{"formula": "hexagonal MgZnSe2 (magnesium zinc selenide)", "sg": "P63mc", "case": "Mg-site Na (NaMg), biaxially strained by +1.2% in the ordered crystal's own (0001) plane, 1 out of 8", "xc": "GGA-PBE", "remark": "doubtful: the moment doesn't fit the electron count, so bands are partly filled on this k-mesh", "calculated largest energy gap near the Fermi level [eV]": 1.325, "calculated highest occupied to lowest unoccupied eigenvalue gap [eV]": 0.000}
{"formula": "Sb2S3", "sg": "C2/m", "xc": "PBE+D3(BJ)", "volume per atom [Å^3/atom]": 24, "experimental value": "Sb2S3 (Pnma): volume = 24.25 Å³/atom (173 K, diffraction)"}
{"formula": "tetragonal La2Pt2BiSb (lanthanum platinum bismuth antimonide)", "sg": "P-4m2", "xc": "r²SCAN", "volume per atom [Å^3/atom]": 27}
{"formula": "tetragonal Al5P2As3", "sg": "I-4m2", "case": "(100) slab, 5.9 Å thin film", "xc": "HSE", "IP [eV]": 5.9}
{"formula": "NbAsP", "sg": "C2/m", "case": "neutral As-on-Nb antisite, 36-atom cell", "xc": "r²SCAN", "electronic DOS in a window of about ±0.4 eV centered on the Fermi energy [states/eV per atom]": 0.228}
{"formula": "D019 NbCo3", "case": "Nb-site vanadium, x_V = 25%", "xc": "GGA-PBE", "remark": "doubtful", "lattice parameter a [angstrom]": 5.142, "c [angstrom]": 4.141, "⟨d⟩ from the doped site to its 12 NNs [angstrom]": 2.554, "per-atom volume change ΔV/V0 [%]": -0.971}
{"formula": "marcasite FeTe2", "sg": "Pnnm", "case": "neutral missing Fe atom (VFe), 24 atoms/cell", "xc": "GGA-PBE", "electronic DOS in a window of about ±0.4 eV centered on the Fermi energy [states/eV per atom]": 0.503}
{"formula": "orthorhombic Hf2TiCN2", "sg": "Imm2", "case": "(010) slab, 6.8 Å thin film", "xc": "GGA-PBE", "nearest-neighbor distance averaged over all atoms [angstrom]": 2.177, "film thickness t from the outermost nuclear positions [angstrom]": 4.612, "smallest interatomic separation [angstrom]": 2.078}
{"formula": "CuPt-type Ga2AsSb", "xc": "GGA-PBEsol", "lattice parameter a [angstrom]": 4.168, "c [angstrom]": 20.44, "density [g/cm^3]": 5.447, "nearest-neighbor distance averaged over all atoms [angstrom]": 2.503, "smallest interatomic separation [angstrom]": 2.450}
{"formula": "monoclinic BiSb3Te6", "sg": "Cm", "case": "neutral missing Te atom (VTe) (site 6 of 6), 30-atom supercell, referenced to the pure elements", "xc": "SevenNet-0+D3(BJ) (machine-learned potential)", "defect formation enthalpy ΔHf [eV]": 1.2}
{"formula": "rhombohedral Ti3HfCN3", "sg": "R3m", "xc": "GGA-PBE", "formation enthalpy [eV/atom]": -1.5}
{"formula": "GaAl2As3", "sg": "P3m1", "case": "(11-20) surface, 4.0 Å film", "xc": "optB88-vdW", "IP [eV]": 5.6}
{"formula": "orthorhombic FeNbO4 (iron niobium oxide)", "sg": "F222", "case": "Fe-site Sn (SnFe), 1 in every 8 substituted", "xc": "GGA-PBE", "remark": "doubtful: the moment doesn't fit the electron count, so bands are partly filled on this k-mesh", "total spin moment per cell [μ_B]": 4.47, "maximum atom-resolved spin moment [μ_B]": 3.574}
{"formula": "cubic Nb", "sg": "Im-3m", "xc": "LDA", "electronic DOS in a window of about ±0.2 eV centered on the Fermi energy [states/eV per atom]": 1.553, "Fermi velocity averaged over the Fermi surface [10⁵ m/s]": 5.512}
{"formula": "monoclinic Pb3Si3N8", "sg": "C2", "xc": "SCAN", "remark": "doubtful", "electronic DOS in a window of about ±0.4 eV centered on the Fermi energy [states/eV per atom]": 0.032}
{"formula": "monoclinic In5GaSe6 (indium gallium selenide)", "sg": "Cm", "case": "atomically thin sheet, number of layers: 2", "xc": "PBE+D3(BJ)", "remark": "doubtful", "IP [eV]": 5.5}
{"formula": "PbCa2F6", "sg": "P-3m1", "case": "(10-10) surface, 6.8 Å film", "xc": "PBEsol+D3(BJ)", "IP [eV]": 6.6}
{"formula": "monoclinic In3Se2S", "sg": "Cm", "case": "atomically thin sheet, layer count 1", "xc": "PBE+D3", "remark": "doubtful", "E_vac − E_CBM [eV]": 4.3}
{"formula": "triclinic Ga3Al3As5Sb", "sg": "P1", "case": "neutral Sb-on-Al antisite defect (SbAl) (site 2 of 3), 24-atom supercell, referenced to the pure elements", "xc": "revPBE", "remark": "doubtful: it includes the strain energy of another functional's geometry", "defect formation enthalpy ΔHf [eV]": 2.6}
{"formula": "monoclinic Hf2ZrS4Se2", "sg": "C2/m", "case": "atomically thin sheet, layer count 1", "xc": "PBE+D3(BJ)", "cleaving energy [J/m²]": 0.4}
{"formula": "MgZn2O3", "sg": "C2/m", "case": "(100) surface, 13.4 Å film", "xc": "PBE+D3(BJ)", "remark": "doubtful: it includes the strain energy of another functional's geometry", "surface energy [J/m²]": 2.2}
{"formula": "orthorhombic HfTi3Si8 (hafnium titanium silicide)", "sg": "C222", "case": "neutral missing Ti atom (VTi) (site 2 of 2), 36 atoms/cell", "xc": "r²SCAN+SOC", "electronic DOS in a window of about ±0.4 eV centered on the Fermi energy [states/eV per atom]": 0.371}
{"formula": "monoclinic SnGe4Te5", "sg": "Cm", "xc": "GGA-PBEsol", "smallest interatomic separation [angstrom]": 2.837}
{"formula": "alpha-LaC2", "case": "(001) slab, 13.1 Å thin film", "xc": "GGA-PBEsol", "work function Φ [eV]": 4.1}
{"formula": "3R-GaSe", "case": "neutral missing Se atom (VSe) (site 1 of 2), Se-rich chemical potentials, 28 atoms per supercell, biaxial ε∥ = -1.5% in (0001)", "xc": "PET-OMAD-S+D3(BJ) (machine-learned potential)", "defect formation enthalpy ΔHf [eV]": 2.7}
{"formula": "Te-I", "case": "(0001) slab, 15.9 Å thin film", "xc": "LAK", "work function Φ [eV]": 4.4, "experimental value": "Te (P3121): work function = 4.7 eV (polycrystal, preferred literature value)"}
{"formula": "NbAs", "sg": "I41md", "case": "(100) surface, 3.5 Å film", "xc": "GGA-PBEsol", "work function Φ [eV]": 4.9}
{"formula": "WC-type TaC", "sg": "P-6m2", "case": "(11-20) slab, 9.1 Å thin film", "xc": "r²SCAN+SOC", "remark": "doubtful: it includes the strain energy of another functional's geometry", "surface energy [J/m²]": 2.7, "experimental value": "TaC (phase not stated): mean surface energy = 1.29 J/m² (1373 K)"}
{"formula": "GaAlSbAs", "sg": "I212121", "xc": "GGA-PBE", "density [g/cm^3]": 4.569, "nearest-neighbor distance averaged over all atoms [angstrom]": 2.545, "lattice parameter a [angstrom]": 5.982, "unit-cell parameter b [angstrom]": 5.986, "c [angstrom]": 11.91, "average distance from As to its 4 nearest neighbors [angstrom]": 2.504}
{"formula": "rutile GeO2", "case": "neutral missing Ge atom (VGe), 24-atom supercell at -2% (001) epitaxial strain", "xc": "GGA-PBEsol", "remark": "doubtful: the moment doesn't fit the electron count, so bands are partly filled on this k-mesh", "total spin moment per cell [μ_B]": 3.66, "maximum atom-resolved spin moment [μ_B]": 0.532}
{"formula": "trigonal Cd5ZnS6 (cadmium zinc sulfide)", "sg": "P3m1", "case": "neutral missing S atom (VS) (site 4 of 6), 48-atom supercell, referenced to the pure elements", "xc": "LDA", "remark": "doubtful: it includes the strain energy of another functional's geometry", "defect formation enthalpy ΔHf [eV]": 3.9}
{"formula": "tetragonal intermetallic Ag2Zn", "sg": "I4/mmm", "case": "Zn-site In (InZn), 1 in every 9 substituted", "xc": "GGA-PBE", "energy of substitution [eV]": 0.2}